Q: What does r2SCAN meta-GGA give for U2Rh2Sn (space group P4/mbm) (+3% biaxial strain in the (001) plane)?
A: The density of states within about 0.2 eV of the Fermi level is 1.249 states/eV per atom, the spin polarisation near the Fermi level is 47.37 % and the largest spin moment on one atom is 1.787 μB.
In experiments on unstrained U2Rh2Sn (P4/mbm), the ordered moment is 0.5 μB (single crystal, for U, single-crystal neutron diffraction).

Q: What does r2SCAN+D3(BJ) give for AlSeCl (space group Pmmn) (at 1 GPa)?
A: The volume is 20.7 Å³/atom.

Task: estimate the r2SCAN+SOC result for CuNiO2 (space group R-3m).
Answer: magnetic moment 0.25 μB/atom

Task: estimate the r2SCAN meta-GGA result for Ni2In3 (space group P-3m1) (+0.75% uniaxial strain along [11-20]).
Answer: mean transverse strain -0.219 %

Q: What does rSCAN give for Ag2PbSiSe2Te2 (space group C2) (remark: doubtful: it includes the strain energy of another functional's geometry)?
A: The formation energy is -0.28 eV/atom.

Task: estimate the DFT (PBEsol) result for Zr2Co2Sn (space group P4/mbm) (+3% [001] uniaxial strain).
Answer: volume 16.5 Å³/atom

Q: What does DFT-LDA give for AlN (space group F-43m) (+3% shear strain between [110] and [001])?
A: The hole mass (harmonic mean over directions) is 0.704 m_e, the energy relative to the unstrained cell is 5.426 meV/atom and the shear stress is 5.673 GPa.

Q: What does r2SCAN meta-GGA give for Zn6LaSc (space group P4/mmm)?
A: The density of states within about 0.2 eV of the Fermi level is 0.340 states/eV per atom.

Task: estimate the r2SCAN meta-GGA result for Nb4W2CoNi (space group R-3m) (-1% biaxial strain in the (0001) plane).
Answer: lattice constant a 4.428 Å, lattice constant c 22.16 Å, density 11.34 g/cm³, mean distance to the nearest neighbour 2.712 Å, shortest distance from Ni to its first shell of neighbours 2.724 Å and longest distance from Ni to its first shell of neighbours 2.785 Å

Task: estimate the MACE-MPA-0 (machine-learned potential) result for chromium mononitride (CrN) (space group I4/mmm) (-1% [100] uniaxial strain).
Answer: energy relative to the unstrained cell 0.101 meV/atom and uniaxial stress, positive in tension -0.402 GPa

Task: estimate the SevenNet-l3i5 (machine-learned potential) result for Hf4Ni3Zn (space group P4/mmm).
Answer: volume 16.6 Å³/atom

Q: What does MACE-MPA-0 (machine-learned potential) give for MoPd5 (space group Cmmm)?
A: The shear modulus (Hill average) is 78.26 GPa, the Young's modulus (Hill average) is 205.7 GPa, the Poisson's ratio (Hill average) is 0.314, the longitudinal speed of sound in a polycrystal is 5.044 km/s, the transverse speed of sound in a polycrystal is 2.627 km/s and the elastic Debye temperature is 352.3 K.

Q: What does rev-vdW-DF2 give for niobium(IV) telluride (NbTe2) (space group P63/mmc)?
A: The density of states within about 0.4 eV of the Fermi level is 0.660 states/eV per atom.

Q: What does HISS give for Y3Li4Ge4 (space group Immm) (fixed Y3Cu4Ge4 cell)?
A: The calculated band gap is 0.00 eV.

Task: estimate the rSCAN result for VAu (space group P4/mmm) (+3% [001] uniaxial strain).
Answer: density of states within about 0.2 eV of the Fermi level 1.105 states/eV per atom and mean Fermi velocity 3.692 10⁵ m/s

Task: estimate the r2SCAN meta-GGA result for LaAu2GeSb (space group P4/nmm).
Answer: volume 23.1 Å³/atom

Q: What does HSE06 hybrid DFT give for B2SbAs (space group Cm) (+3% uniaxial strain along [100], other dimensions held)?
A: The calculated smallest direct gap is 1.173 eV, the hole mass (harmonic mean over directions) is 0.278 m_e and the uniaxial stress, positive in tension is 7.946 GPa.

Task: estimate the vdW-DF2 result for an ultrathin sheet of ScGeBiTe4 (biaxial strain ε∥ = +1.5%) (remark: doubtful).
Answer: electron affinity 5.42 eV

Task: estimate the DFT (PBEsol) result for GaAl3P3Bi (space group R3m).
Answer: bulk modulus 71 GPa

Q: What does DFT (PBEsol) give for D019 MoCo3 (space group P63/mmc) (-1% uniaxial strain along [1-100])?
A: The volume is 11.0 Å³/atom.
Experimentally, unstrained MoCo3 (P63/mmc) has a volume of 11.69 Å³/atom (diffraction).

Task: estimate the LAK result for K2RbAsF6 (space group Fm-3m).
Answer: formation energy -2.64 eV/atom

Task: estimate the PET-OMat-S (machine-learned potential) result for VCu8 (space group I4/mmm) (remark: not the ground state; without LO-TO splitting).
Answer: highest zone-center phonon 252 cm-1

Task: estimate the r2SCAN meta-GGA result for TaNbPt (space group P4/nmm).
Answer: density 15.11 g/cm³, mean distance to the nearest neighbour 2.735 Å, lattice constant a 3.351 Å, lattice constant c 9.179 Å and mean distance from the Pt site to its 14 nearest neighbours 2.978 Å

Q: What does HSE06 hybrid DFT give for NiWSb2 (space group P63/mmc)?
A: The volume is 18.4 Å³/atom.